Calculated properties

According to LDA, BaRuFeS6 (P-6m2, No. 187) has a D(E) averaged from about 0.2 eV below to about 0.2 eV above EF of 0.369 states/eV per atom.

At the HSE06 level, SrS3 (Aea2) shows a calculated smallest direct gap of 2.203 eV.

At the PBEsol level, Sr2IrRuFe2Ge4 (C222) shows an excess enthalpy over a mechanical mixture of I-4m2 SrRuFeGe2 and I-4m2 SrIrFeGe2 of 1.333 meV per atom, a Poisson's ratio νH in the Hill approximation of 0.263, a polycrystalline P-wave velocity of 4.513 km/s, a transverse elastic wave velocity in the polycrystal of 2.561 km/s and a Debye temperature from elastic constants of 323.5 K.

According to PET-MAD-S 1.6 (machine-learned potential), SnSi4Ge5 (R3m) has a lowest ω_opt(Γ) (< 0 if imaginary) of 41.94 cm⁻¹.

At the RS-DDH level, Cs2SnCl4Br2 (I4/mmm) shows a calculated smallest direct gap of 5.027 eV.

According to LDA, CsI (Fm-3m, No. 225) has a transverse elastic wave velocity in the polycrystal of 1.112 km/s and a Debye temperature from elastic constants of 99.67 K. In experiments on CsI (CsCl structure, Pm-3m), the transverse speed of sound is 1.267 km/s (polycrystal, derived from elastic constants and density, VRH average). In experiments on CsI (Pm-3m), the Debye temperature is 102 K.

At the PBEsol level, BaCu2GeSe4 (I222, No. 23) (-1.5% biaxial strain in the (001) plane) (remark: without LO-TO splitting) shows a top zone-centre optical mode of 284 cm⁻¹.

At the PBEsol level, MgSc2O4 (Fd-3m, No. 227) shows a lowest ω_opt(Γ) (< 0 if imaginary) of 127.5 cm⁻¹, a Tr(κL)/3 at room temperature of 21.30 W/mK and an orientation-averaged phonon thermal conductivity at room temperature for isotopically pure material of 21.45 W/mK.

At the PBEsol level, MoRh2 (Cmcm, No. 63) (on the lattice of MoPd2) shows an electron-phonon coupling constant λ of 0.541 and a 300 K electron mean free path of 3.616 nm.

According to r2SCAN, CaZr2Ir2 (I4/mmm, No. 139) (+3% biaxial strain in the (001) plane, other dimensions held) has a ⟨dNN⟩ of 2.843 Å, a shortest bond length from Ca to its first coordination sphere of 3.533 Å and a maximum distance from Ca to its first-shell neighbors of 3.603 Å.

According to HSE06, NbNO (C2/m, No. 12) has a calculated electronic band gap of 2.68 eV. As measured, NbNO (P21/c) has a band gap of 2.1 eV (film).

According to SevenNet-l3i5 (machine-learned potential), MoPt2Au (P4/mmm, No. 123) has a formation enthalpy of -0.17 eV per atom.